DFT results

Q: What does HSE06 give for Nb4Li3 in P6/mmm?
A: The calculated bandgap energy is 0.00 eV.

Task: estimate the HSE06 result for BaLuO6Cl in P312.
Answer: calculated bandgap energy 3.01 eV

Task: estimate the r2SCAN result for trigonal Hg$_2$STe in P3m1, trigonal.
Answer: calculated bandgap energy 0.00 eV

Task: estimate the r²SCAN+rVV10 result for monoclinic GaAlSb$_2$ in P2/m, monoclinic (remark: doubtful: the gap is so narrow that the bands may be crossed or inverted).
Answer: calculated bandgap energy 0.10 eV

Q: What does r²SCAN0 give for monoclinic BiPS$_2$I$_2$ in Pm, monoclinic (keeping the BiPSe$_2$I$_2$ lattice)?
A: The calculated bandgap energy is 2.13 eV.

Q: What does GLLB-SC give for CsGaSe2 in C2/c (at 0.5 GPa)?
A: The calculated bandgap energy is 4.39 eV.

Task: estimate the HSE06 result for triclinic Cs$_2$Ag$_2$HfSe$_3$S in P1, triclinic.
Answer: calculated bandgap energy 2.79 eV

Q: What does HSE06 give for hexagonal ZrWN$_2$ in P$\bar{6}$m2, hexagonal?
A: The calculated bandgap energy is 0.00 eV.

Q: What does GW (G0W0 from HSE06) give for Ba3Sc2Cu2O5S2 in I4/mmm (-1.5% uniaxial strain along [001])?
A: The calculated bandgap energy is 3.27 eV.
In experiments on unstrained Ba3Sc2Cu2O5S2 (I4/mmm), the band gap is 3.24 eV (powder, diffuse reflectance).

Task: estimate the HSE06 result for tetragonal VAg in P4/nmm, tetragonal.
Answer: calculated bandgap energy 0.00 eV

Q: What does rev-vdW-DF2 give for hexagonal Ti$_3$RuAl$_3$Sn$_2$ in P$\bar{6}$2m, hexagonal?
A: The calculated bandgap energy is 0.00 eV.

Q: What does HSE06 give for InGaAlN3 in P3m1?
A: The calculated bandgap energy is 1.95 eV.

Q: What does LDA give for cubic Ba$_2$AuBi in Fm$\bar{3}$m, cubic?
A: The calculated bandgap energy is 0.33 eV.

Q: What does CAM-B3LYP give for tetragonal SrCdSn$_2$P$_4$ in I$\bar{4}$, tetragonal?
A: The calculated bandgap energy is 3.29 eV.

Q: What does r²SCAN50 give for tetragonal Li$_2$InAlS$_4$ in I$\bar{4}$2m, tetragonal?
A: The calculated bandgap energy is 6.17 eV.

Q: What does HSE06 give for tetragonal SrCa$_2$Ga in P4/mmm, tetragonal?
A: The calculated bandgap energy is 0.00 eV.

Task: estimate the LDA result for SnC2N2O2 in P-1.
Answer: calculated bandgap energy 3.01 eV

Q: What does PBEsol give for tetragonal Ni$_2$CuGa in P4/mmm, tetragonal (+2.25% shear deformation between [110] and [001])?
A: The calculated bandgap energy is 0.00 eV.

Q: What does GW (G0W0 from PBEsol) give for K2ZrCl2I4 in C2/m?
A: The calculated bandgap energy is 3.59 eV.

Task: estimate the PBEsol result for monoclinic SrO$_4$ (strontium superoxide) in P2/m, monoclinic.
Answer: calculated bandgap energy 0.00 eV

Task: estimate the B1WC result for monoclinic CsRbHfBr$_4$I$_2$ in Cm, monoclinic.
Answer: calculated bandgap energy 3.72 eV

Q: What does MS1 give for trigonal TiSi$_2$O$_6$ in P$\bar{3}$1m, trigonal?
A: The calculated bandgap energy is 2.65 eV.

Task: estimate the DD-RSH-CAM result for wurtzite CdSe in P63mc.
Answer: calculated bandgap energy 1.71 eV
In experiments on CdSe (P63mc), the band gap is 1.73 eV (wurtzite, at Γ).

Task: estimate the TM result for Ti$_2$ZnN MAX phase (+1% isotropic strain within the (0001) plane).
Answer: calculated bandgap energy 0.00 eV

Task: estimate the HSE06 result for tetragonal TiPtRu$_2$ in P4/mmm, tetragonal.
Answer: calculated bandgap energy 0.00 eV

Task: estimate the rev-vdW-DF2 result for orthorhombic In$_4$PAsSb$_2$ in Pmm2, orthorhombic.
Answer: calculated bandgap energy 0.00 eV

Task: estimate the DD-r²SCANH result for monoclinic Y$_4$S$_2$TeSeH$_4$ in C2/m, monoclinic.
Answer: calculated bandgap energy 2.99 eV

Q: What does LDA give for NbRh in P4/mmm?
A: The calculated bandgap energy is 0.00 eV.
When NbRh (P4/mmm) is measured, the band gap is 0 eV (L1_0, a metal, no gap).

Task: estimate the HSE06 result for Sr2HfS4 in Pbam (-0.5% uniaxial strain along [010]).
Answer: calculated bandgap energy 2.41 eV

Task: estimate the DD-RSH-CAM result for YAlO2S in P4mm.
Answer: calculated bandgap energy 5.45 eV

Q: What does HSE06 give for rhombohedral InGa$_5$BAs$_7$ in R3m, rhombohedral (uniaxially strained by -1.5% along [0001])?
A: The calculated bandgap energy is 0.16 eV.

Q: What does HSE06 give for orthorhombic Cd$_5$Se$_3$Te$_2$ in Imm2, orthorhombic (-1.6% isotropic strain within the (010) plane)?
A: The calculated bandgap energy is 1.27 eV.
As measured, CdSe0.6Te0.4 (hexagonal, P63mc) has a band gap of 1.55 eV (film, optical absorption).